When Fe3Pd (P2/m) is calculated with PET-OMat-S (machine-learned potential), the G$_{Hill}$ is 49.01 GPa, the Young's modulus E in the Hill approximation is 132.9 GPa, the Poisson's ratio (Hill) is 0.356, the longitudinal wave velocity of the polycrystalline aggregate is 4.980 km/s, the transverse elastic wave velocity in the polycrystal is 2.356 km/s and the θ$_D$ from elastic constants is 336.7 K.
We ran r²SCAN on Y$_5$Ge$_3$ (P6$_3$/mcm, No. 193) (6 GPa) and found that its volume per atom is 23.4 A^3/atom.
When anti-La2O3-type Mg$_3$N$_2$ is calculated with optB88-vdW, the orientationally averaged effective hole mass (harmonic average) is 0.392 m_0.
We ran r²SCAN on RuB (P-6m2, No. 187) (6 GPa) and found that its volume per atom is 9.9 A^3/atom.
We ran r²SCAN0 on CuAu-ordered CuInS$_2$ (P-4m2, No. 115) (-1% [110] uniaxial strain) and found that its calculated direct gap E$_g$,dir is 2.128 eV and its median energy of optical transitions is 7.130 eV. Experiment gives unstrained CuInS2 (tetragonal, I-42d) a band gap of 1.5 eV (direct).
When ThSi2-type YSi2 (I41/amd) (+1% biaxial strain in the (110) plane, other dimensions held) is calculated with r²SCAN+rVV10, the DOS near E$_F$ (about ±0.2 eV) is 0.404 states/eV per atom.
When VSn$_3$Se$_8$ (P-3m1, No. 164) is calculated with rev-vdW-DF2, the magnetic moment is 0.10 μB/atom.
When GdPd$_2$Si$_2$ (I4/mmm, No. 139) (-4.5% [001] uniaxial strain) is calculated with GGA-PBEsol, the unit-cell parameter a is 4.197 Å, the lattice constant c is 9.489 Å, the density ρ is 8.471 g/cc, the mean NN distance is 2.525 Å, the minimum distance from Pd to its nearest neighbors is 2.428 Å and the distance from palladium to the furthest atom in its first coordination sphere is 2.428 Å.
When SnGe4SiN8 (I-4) is calculated with GGA-PBEsol (remark: doubtful), the orientationally averaged effective hole mass (harmonic average) is 1.461 m_0.
We ran GGA-PBEsol on ScPt$_2$Zn$_2$ (P4/mmm, No. 123) (in the unit cell of LaPt$_2$Zn$_2$) and found that its bulk modulus K is 78 GPa.
When Cd$_2$TeSO$_8$ (P-4m2, No. 115) is calculated with GGA-PBEsol, the calculated direct gap E$_g$,dir is 2.003 eV.
We ran r²SCAN on VWB4 (Pmma) and found that its volume per atom is 8.3 A^3/atom.
We ran HSE06 on LaCeCu$_2$Ge$_2$ (P-6m2, No. 187) and found that its calculated energy band gap is 0.00 eV.
We ran SCAN+rVV10 on Ag$_2$TiBr$_6$ (R-3, No. 148) (remark: doubtful) and found that its electron band mass is 1.56 m_0.
We ran MACE-MPA-0 (machine-learned potential) on ZrB$_{12}$ (Fm-3m, No. 225) (biaxially strained by +2% in the (001) plane, cell otherwise fixed) and found that its strain energy per atom is 10.85 meV per atom and its avg. in-plane stress (+ = tension) is 10.79 GPa.
We ran PET-MAD-S 1.6 (machine-learned potential) on Ag$_2$ZnSiSTe$_3$ (Cm, No. 8) and found that its volume per atom is 27.4 A^3/atom.
When PbZn2O3 (Immm) is calculated with GGA-PBEsol, the θ$_D$ from elastic constants is 340.0 K.
We ran r²SCAN on Pb$_2$PdO$_3$ (Immm, No. 71) and found that its DOS near E$_F$ (about ±0.2 eV) is 0.101 states/eV per atom.
When Ti$_2$TaAl$_3$ (Cmmm, No. 65) (-1.2% [100] uniaxial strain) is calculated with AM05, the DOS near E$_F$ (about ±0.2 eV) is 0.680 states/eV per atom.
When Mo2SSe2Te (P3m1) (+3% biaxial strain in the (0001) plane, other dimensions held) is calculated with rev-vdW-DF2 (remark: doubtful: the gap is so narrow that the bands may be crossed or inverted), the calculated direct gap E$_g$,dir is 0.417 eV.
When Ti$_3$Rh$_6$In$_2$Sn (Immm, No. 71) is calculated with MACE-MPA-0 (machine-learned potential), the G$_{Hill}$ is 73.13 GPa, the Young's modulus E in the Hill approximation is 193.2 GPa, the Poisson's ratio (Hill) is 0.321, the longitudinal wave velocity of the polycrystalline aggregate is 5.348 km/s, the transverse elastic wave velocity in the polycrystal is 2.747 km/s and the θ$_D$ from elastic constants is 364.7 K.
When TaNb$_2$SiC$_4$ (P3m1, No. 156) (P3m1 chemical order, 30% hetero-pairs) is calculated with HSE06, the DOS near E$_F$ (about ±0.4 eV) is 0.334 states/eV per atom.
When SiO2 (Fd-3m) is calculated with non-SCC DFTB (tight binding), the volume per atom is 16.2 A^3/atom. In experiments on SiO2 (Fd-3m), the volume is 15.04 Å³/atom (diffraction).
We ran MACE-MPA-0 (machine-learned potential) on hcp Co (P6$_3$/mmc, No. 194) (-2.4% [1-100] uniaxial strain) and found that its volume per atom is 10.8 A^3/atom. When unstrained Co (P63/mmc) is measured, the volume is 11.08 Å³/atom (diffraction).
We ran r²SCAN+rVV10 on ScGeTe$_4$ (Cmc2$_1$, No. 36) (3 GPa) and found that its unit-cell parameter a is 3.876 Å, its b-axis length is 15.35 Å, its lattice constant c is 11.03 Å, its density ρ is 6.360 g/cc, its mean NN distance is 2.727 Å and its minimum distance from Sc to its nearest neighbors is 2.920 Å.
We ran r²SCAN on Pb2Sn4CdHgTe8 (Fmmm) and found that its volume per atom is 31.9 A^3/atom.
When tetragonal CaTiO$_3$ perovskite is calculated with PET-OMAD-S (machine-learned potential), the volume per atom is 11.0 A^3/atom. Experiment gives CaTiO3 (I4/mcm) a volume of 11.76 Å³/atom (298 K, diffraction).
When C$_6$Cl$_2$N$_2$S$_4$ (P2$_1$/c, No. 14) (-1.2% isotropic strain within the (001) plane) is calculated with rVV10, the electron band mass is 1.34 m_0.
When GeO$_2$ (C2/m, No. 12) is calculated with HSE06, the calculated direct gap E$_g$,dir is 5.600 eV. In the lab, GeO2 (rutile, P42/mnm) shows a band gap of 4.68 eV (10 K, optical absorption).
We ran LDA on RuW$_3$C$_2$N$_2$ (P3m1, No. 156) and found that its calculated energy band gap is 0.00 eV.
We ran TPSS on B19 MoIr and found that its DOS near E$_F$ (about ±0.2 eV) is 0.678 states/eV per atom and its ⟨v$_F$⟩ is 5.450 10⁵ m/s.
When NbHf$_2$Se$_2$Te$_4$ (P3m1, No. 156) is calculated with GGA-PBEsol (remark: doubtful: it includes the strain energy of another functional's geometry), the E$_f$ is -0.65 eV/atom.